Computed values

crystal  space group  case  theory  remark  work function φ [eV]  lab value
(001) Ti2MoSi6 surface  C222, No. 21  19.4 Å thick layer  GGA-PBEsol  -  3.76  -
(001) tetragonal LaC2 surface  I4/mmm, No. 139  16.3 Å thick layer  LDA  -  4.33  -
(010) ZrTiNbN3 surface  Imm2, No. 44  4.4 Å thick layer  r²SCAN  -  2.58  -
(111) L12 LuGa3 surface  -  9.6 Å thick layer  r²SCAN  -  4.14  -
(11-20) hcp Ag surface  P6_3/mmc, No. 194  5.7 Å thick layer  GGA-PBEsol  -  4.33  Ag (phase not stated): work function = 4.64 eV (one particular crystal face)
NbP  I41md  (110) surface, 8.3 Å film  PW91  -  3.99  -
TaSe2  P6_3/mmc, No. 194  isolated sheet, 5-layer-thick film  PBE+D3(BJ)  -  5.41  TaSe2 (P63/mmc): work function = 5.5 eV (film, 4 layers, in-situ ultraviolet photoemission)
CuGaI4  C2/m, No. 12  isolated sheet, 3-layer-thick film  r²SCAN  -  5.14  -
(010) MgCdZn2O4 surface  Amm2, No. 38  12.0 Å thick layer  PW91  -  5.49  -
VSe2  P-3m1, No. 164  isolated sheet, 1 monolayer  PBE+D3(BJ)  -  4.95  VSe2 (P-3m1): work function = 5 eV (film, 1 layer, 300 K, synchrotron photoemission)
SnO  -  In replacing Sn in a sheet, dopant: In, 12.5%  revPBE+D3(BJ)  -  4.35  -
PdNiSi2  P21  (001) surface, 4.6 Å film  GGA-PBE  -  4.75  -
WMoIn2As2  C2/m  (100) surface, 9.3 Å film  RPBE  -  3.97  -
(0001) MnCo2 surface  P-3m1, No. 164  17.6 Å thick layer  WC  doubtful  4.68  -
(010) Ti3MoN2 surface  Imm2, No. 44  4.1 Å thick layer  r²SCAN  -  3.29  -
Fe4S2TeSe  -  isolated sheet  GGA-PBEsol  doubtful  4.86  -